First-principles data

crystal  symmetry  system  theory  volume [Å³/atom]  experiment
AlNiP  P4/nmm  -  optB86b-vdW  13.3  -
CsKCd₂Cl₄Br₂  I4/mmm  -  r2SCAN+D4  29.9  -
rhombohedral BiFeO₃  R3c  (0001) in-plane biaxial strain of -3%  HSE06 hybrid DFT  12.0  unstrained BiFeO3 (R3c): volume = 12.47 Å³/atom (295 K, diffraction)
Ta₄W  R3̄m  -3% strain applied along the [112̄0] axis  MACE-MPA-0 (machine-learned potential)  17.6  -
TiAsH  F4̄3m  -  r2SCAN meta-GGA  15.6  -
FePd₇  Fm3̄m  -  DFT-LDA  13.9  -
Hf₂PdSi₂  Immm  -  MACE-MPA-0 (machine-learned potential)  16.6  -
CdZn3S4  Amm2  -  GGA-PBEsol  20.5  -
Sc4NO3  Pm-3m  -  HSE06 hybrid DFT  10.9  -
Be₂Zn₄S₂TeSe₃  C2  -  SevenNet-l3i5+D3(BJ) (machine-learned potential)  20.6  -
Sr₃CaO₄  Pm3̄m  +1% strain applied along the [001] axis  HSE06 hybrid DFT  16.5  -
HgGa₂Se₄  P4̄2m  -  r2SCAN meta-GGA  26.2  -